Computed values

We ran GFN1-xTB (tight binding) on GaCu₇ (space group #10) (remark: doubtful: it relaxed to a cell whose proportions differ from the given one's by over 8%) and found that its V/N is 14.8 Å^3/atom.
When half-Heusler MnPdSb (space group #216) is calculated with MACE-MPA-0 (machine-learned potential), the V/N is 20.1 Å^3/atom. In the lab, it shows a volume of 20.16 Å³/atom (diffraction).
When half-Heusler SnPtTh is calculated with SevenNet-l3i5 (machine-learned potential), the V/N is 26.5 Å^3/atom.
When AgCsF₃ perovskite (space group #140) is calculated with SevenNet-0 (machine-learned potential), the V/N is 19.0 Å^3/atom. When it is measured, the volume is 17.94 Å³/atom (diffraction).
When Al₃Tl₃P₃SbAs₂ (space group #157) is calculated with PET-MAD-S 1.6 (machine-learned potential), the V/N is 26.2 Å^3/atom.
When Ti₂ZrPb₃O₉ (space group #99) (+0.75% biaxial strain parallel to (001)) is calculated with DFT (PBE), the V/N is 14.2 Å^3/atom.
We ran PET-OMat-S (machine-learned potential) on Co₂Mn₂N (space group #65) (+1% axial strain in the [100] direction) and found that its V/N is 10.2 Å^3/atom.
When h-BN is calculated with GFN1-xTB (tight binding), the V/N is 9.2 Å^3/atom. Experimentally, it has a volume of 9.04 Å³/atom (diffraction).
When Sn₃SeTe₂ (space group #164) (pressurized to 2 GPa) is calculated with r2SCAN meta-GGA, the V/N is 29.2 Å^3/atom.
When zinc blende PbSe is calculated with RPBE, the V/N is 42.7 Å^3/atom. In experiments on PbSe (Fm-3m), the volume is 28.67 Å³/atom (298 K, diffraction).
We ran DFT (PBEsol) on Co4GeSi3 (space group P21) and found that its V/N is 11.6 Å^3/atom.
We ran DFT-LDA on Ge₂Mg₂SeTe₃ (space group #123) and found that its V/N is 24.4 Å^3/atom.
When ZrMoGeSi3 (space group Amm2) (-2.25% uniaxial strain along [100]) is calculated with PET-OMAD-S (machine-learned potential), the V/N is 14.8 Å^3/atom.
When Co₂Fe (space group #12) (+3% biaxial strain parallel to (001)) is calculated with DFT (PBEsol), the V/N is 10.9 Å^3/atom.
When K₂SeBr₆ (space group #225) (-1% axial strain in the [111] direction) is calculated with r2SCAN meta-GGA, the V/N is 31.9 Å^3/atom. In the lab, unstrained K2SeBr6 (Fm-3m) shows a volume of 30.91 Å³/atom (diffraction).
We ran PET-MAD-S 1.6 (machine-learned potential) on MnP-type PtSi and found that its V/N is 15.2 Å^3/atom. When PtSi (Pnma) is measured, the volume is 14.79 Å³/atom (diffraction).
When MoWS₄ (space group #187) is calculated with r²SCAN+rVV10, the V/N is 18.1 Å^3/atom.
We ran DFT (PBEsol) on Pb2SnTiO6 (space group Imm2) and found that its V/N is 13.0 Å^3/atom.
We ran DFT (PBE) on MgZnO2 (space group Cm) and found that its V/N is 12.2 Å^3/atom.
We ran PBE+D3(BJ) on GaVO2Se2 (space group P-6m2) and found that its V/N is 15.0 Å^3/atom.
We ran rSCAN on CsTlCl3 (space group Fm-3m) (+2% uniaxial strain along [110]) and found that its V/N is 34.8 Å^3/atom.
We ran r2SCAN meta-GGA on SnSe (space group #221) and found that its V/N is 24.7 Å^3/atom. In the lab, SnSe (Fm-3m) shows a volume of 27.27 Å³/atom (diffraction).
We ran DFT (PBE) on SnSiO4 (space group Pmn21) (+0.5% biaxial strain in the (001) plane) and found that its V/N is 10.3 Å^3/atom.
We ran DFT-LDA on orthorhombic MgGeN₂ and found that its V/N is 11.5 Å^3/atom.